Computed values

ordered Ge0.75Sn0.25 [R3m, No. 160] by LAK -> density of states within about 0.2 eV of the Fermi level 0.014 states/eV per atom
TiO2 [Fd-3m], at 3 GPa by GGA-PBE -> static dielectric constant 6.8; vs measured: TiO2 (rutile, P42/mnm) at ambient pressure: static permittivity 96 (293 K, at 3 GHz)
MgSiO3 [C2/m, No. 12] by GGA-PBEsol -> hole mass (harmonic mean over directions) 2.646 m_e
ordered WSe1.5S0.5, sheet by HSE06@PBE -> computed band gap 2.14 eV
AlLuLa2O6 [R-3, No. 148], (0001) in-plane biaxial strain of -2.25% by GGA-PBE -> lattice constant a 5.588 Å, lattice constant c 13.95 Å, density 7.604 g/cm³, mean distance to the nearest neighbour 2.032 Å, shortest distance from Lu to its first shell of neighbours 2.149 Å, longest distance from Lu to its first shell of neighbours 2.149 Å
ordered GeS0.5Te0.5 [Cm, No. 8] by WC (remark: doubtful) -> hole mass (harmonic mean over directions) 0.085 m_e
Mn2Y2N3Cl3 [P-6m2, No. 187] by GGA-PBE -> formation energy -0.90 eV per atom
Cd2Hg2S2TeSe [Pm], +0.8% uniaxial strain along [001] by MACE-MPA-0+D3(BJ) (machine-learned potential) -> energy relative to the unstrained cell 0.188 meV/atom, uniaxial stress, positive in tension 0.261 GPa
CsCl-type TlBr, same cell size and shape as TlI by MS2 -> hole mass (harmonic mean over directions) 0.534 m_e; vs measured: unstrained TlBr (cubic, Pm-3m): hole mass 0.7 m_e (polaron)
ordered InP0.6Sb0.4 [Cm, No. 8], (001) in-plane biaxial strain of +3.6% by r²SCAN+rVV10 -> energy relative to the unstrained cell 20.54 meV/atom, mean in-plane stress, positive in tension 3.085 GPa
ScGe2TaO6 [Fm-3m], at 16 GPa by GGA-PBE -> lattice constant a 7.827 Å, density 6.472 g/cm³, mean distance to the nearest neighbour 2.103 Å, shortest distance from Ta to its first shell of neighbours 1.930 Å, longest distance from Ta to its first shell of neighbours 1.930 Å, change in volume -7.954 %
ScNaZr2O6 [I-42m] by RPBE (remark: doubtful: it includes the strain energy of another functional's geometry) -> formation energy -2.86 eV per atom
BiIn2F [P4/nmm, No. 129], (001) in-plane biaxial strain of -0.8% by r²SCAN+rVV10 -> computed band gap 0.00 eV
MgFeTe2 [P-4m2] by MACE-MPA-0 (machine-learned potential) (remark: not the ground state) -> shear modulus (Hill average) 14.26 GPa, Young's modulus (Hill average) 38.40 GPa, elastic constant C11 66.79 GPa, elastic constant C12 26.01 GPa, elastic constant C13 34.53 GPa, elastic constant C33 51.77 GPa
Ru2SnPb3O9 [P4/mmm, No. 123] by PET-OMat-S (machine-learned potential) -> volume 13.2 Å³ per atom
zinc-blende InP by GGA-PBE -> bulk modulus 60 GPa; vs measured: bulk modulus 71 GPa (from measured elastic constants)
Cu2O [Pn-3m] by r²SCAN -> volume 12.9 Å³ per atom; vs measured: volume 12.96 Å³/atom (diffraction)
1T-SnSSe by PBE+D3(BJ) -> computed smallest direct gap 1.221 eV
MgCaLi4Si2 [R3m, No. 160], (0001) in-plane biaxial strain of -1% by GGA-PBEsol -> density of states within about 0.2 eV of the Fermi level 0.192 states/eV per atom, energy relative to the unstrained cell 0.858 meV/atom, mean in-plane stress, positive in tension -0.658 GPa
Mg3SeTe2 [P3m1, No. 156] by r²SCAN -> electron effective mass 0.24 electron masses
NbTaSc2O8 [P2, No. 3] by GGA-PBEsol -> computed smallest direct gap 3.717 eV
Ru3YSi2 [P6/mmm, No. 191], (10-10) in-plane biaxial strain of -3% by PET-MAD-S 1.6 (machine-learned potential) -> volume 15.4 Å³ per atom
HfGeSi4N8 [R3m, No. 160], (10-10) in-plane biaxial strain of -2% by GFN1-xTB (tight binding) (remark: doubtful) -> electron effective mass 2.23 electron masses
RuCo2Si6 [P-3m1, No. 164] by PET-OMat-S (machine-learned potential) -> bulk modulus 153 GPa
Mg3ZnO4 [Pmm2], +1.5% biaxial strain in the (010) plane, other dimensions held by HSE06@PBE -> computed band gap 3.52 eV
Rh2CoO4 [Fd-3m, No. 227], (001) in-plane biaxial strain of +1% by MACE-MPA-0 (machine-learned potential) -> volume 11.5 Å³ per atom
Ba2PTaO6 [P4/mmm, No. 123] by r²SCAN -> density of states within about 0.2 eV of the Fermi level 0.045 states/eV per atom
Al3Nb3N8 [Pm] by SevenNet-l3i5 (machine-learned potential) -> lowest optical phonon at the zone centre (negative if imaginary) 87.83 cm⁻¹
SnAlCr2Ti4 [R-3m, No. 166] by vdW-DF-C09 -> volume 15.3 Å³ per atom
PtLi2O2 [Immm, No. 71] by MACE-MPA-0 (machine-learned potential) -> shear modulus (Hill average) 44.41 GPa, Young's modulus (Hill average) 116.2 GPa, Poisson's ratio (Hill average) 0.308, longitudinal speed of sound in a polycrystal 4.675 km/s, transverse speed of sound in a polycrystal 2.463 km/s, elastic Debye temperature 369.4 K
Sc4YN5 [I4/m, No. 87] by HSE -> computed smallest direct gap 1.693 eV
Mg2AsBr [R3m, No. 160] by SevenNet-0+D3(BJ) (machine-learned potential) (remark: without LO-TO splitting) -> highest zone-center phonon 315 cm⁻¹